tetragonal TiZnCd₂ [P4/mmm] | HSE03 (remark: doubtful: a missing or small moment may come from starting with too little spin, or none) | density of states within about 0.2 eV of the Fermi level 0.783 states/eV per atom | mean Fermi velocity 3.808 10⁵ m/s
orthorhombic NbMoNi₃Al₃ [Pmm2] | mBEEF | density of states within about 0.2 eV of the Fermi level 0.756 states/eV per atom
orthorhombic Ba₂HgP₂ [Cmc2₁] | WC | theoretical band gap 0.4 eV
Sr2HgAsSb [Cmc21], -0.5% biaxial strain in the (001) plane | PET-OMAD-S (machine-learned potential) | energy relative to the unstrained cell 0.393 meV/atom | mean in-plane stress, positive in tension -0.422 GPa
Sc2AsSb [Imma] | MACE-MPA-0 (machine-learned potential) | shear modulus (Hill average) 45.02 GPa | Young's modulus (Hill average) 111.8 GPa | highest zone-centre vibration of the computed cell 274.6 cm⁻¹ | energy relative to the R-3m order 26.40 meV/atom | Poisson's ratio (Hill average) 0.241 | longitudinal speed of sound in a polycrystal 5.067 km/s
rhombohedral AuAgF₆ [R-3] | HSE06 | theoretical band gap 1.3 eV
triclinic NiPtIr₁₂ [P-1] | HSE06 | formation energy 0.0 eV/atom
monoclinic Fe₂Pt₅Ni₃ [C2/m] | PBEsol | volume 13 Å³/atom
triclinic C₈H₂₀Cu₂I₂N₄S₄ [P-1], P = 0.5 GPa | r²SCAN+D3(BJ) | lattice constant a 7.293 Å | lattice constant b 7.778 Å | lattice constant c 9.154 Å | density 2.432 g/cm³ | mean distance to the nearest neighbour 1.283 Å | shortest distance from I to its first shell of neighbours 2.597 Å [expt.: C8H20Cu2I2N4S4 (P-1): a = 7.429, b = 8.076, c = 9.614 Å (single crystal, 296 K, single-crystal X-ray diffraction, on the paper's own axes)]
orthorhombic ordered Sn₀.₅Ge₂.₅Pb [Pmm2], -2.25% uniaxial deformation along [001], cell otherwise fixed | r2SCAN | mean distance to the nearest neighbour 2.557 Å | shortest distance from Pb to its first shell of neighbours 2.684 Å | longest distance from Pb to its first shell of neighbours 2.836 Å
Li4Co3IrTe8 [R-3m] | r2SCAN | density 5.611 g/cm³ | mean distance to the nearest neighbour 2.612 Å | lattice constant a 7.813 Å | lattice constant c 23.81 Å | mean distance from the Li site to its 2 nearest neighbours 2.656 Å
monoclinic Ti₂CoNiSi₄ [Pm] | PBEsol | volume 13 Å³/atom
trigonal ordered Ga₀.₇₅Al₀.₂₅Se₀.₆₂₅S₀.₃₇₅ [P3m1], (0001) biaxial strain, ε = +1.5% | r²SCAN+D3(BJ) | electron effective mass 0.63 m_e
trigonal ordered Ga₀.₅Al₀.₅Se₀.₇₅S₀.₂₅ [P3m1], P = 4 GPa | GLLB-SC | theoretical smallest direct gap 2.400 eV
trigonal PbHgS₂ [P3m1] | PBEsol | bulk modulus 52 GPa
tetragonal RuMn₂Al₃ [P4/mmm] | PBEsol | formation energy -0.4 eV/atom